Simulation summary

Compound, Symmetry, Case, Method, Remark, Result, experimental value
trihafnium tetranitride (Hf3N4), Fd-3m, -, mBJ, -, calculated bandgap energy 2.01 eV, Hf3N4 (I-43d): band gap 2.05 eV (soft X-ray absorption and emission spectroscopy)
Zn6SeTe5, Cm, -, DFT-PBEsol, -, density ρ 5.693 g cm⁻³; mean nearest-neighbor separation 2.551 angstrom; lattice parameter along the a axis 7.343 angstrom; b-axis lattice constant 12.72 angstrom; c 7.343 angstrom; conventional-cell β 109.4 deg, -
SrTiO3, P4mm, at 6 GPa, DFT-PBEsol, -, calculated bandgap energy 1.86 eV, SrTiO3 (Pm-3m) at ambient pressure: band gap 3.2 eV (bulk)
In3Al4P3As4, R3m, -, DFT-PBEsol, -, lattice parameter along the a axis 4.074 angstrom; c 70.03 angstrom; density ρ 4.182 g cm⁻³; mean nearest-neighbor separation 2.479 angstrom; minimum first-shell distance around In 2.518 angstrom; longest In bond length in the first coordination shell 2.565 angstrom, -
Mo3InSe3 (molybdenum indium selenide), P6_3/m, fixed Mo3InTe3 cell, DFT (LDA), without LO-TO splitting, highest Γ-point phonon frequency 300 1/cm, -
GaB7N8, Imm2, -, r²SCAN+D3(BJ), -, CBM effective mass 0.62 m_0, -
NdPd2As2, I4/mmm, -, DFT-PBEsol, -, N(E) within ~0.2 eV of EF 3.490 states/eV per atom; spin polarization ratio near the Fermi energy 89.23 %; largest local magnetic moment (spin contribution) 3.337 Bohr magnetons, -
willemite-II trisilicon tetranitride, -, +1% (001) biaxial strain, DFT-PBEsol, -, CBM effective mass 0.56 m_0, "Si3N4 (amorphous): electron mass 0.5 m_e (film, approximate value)"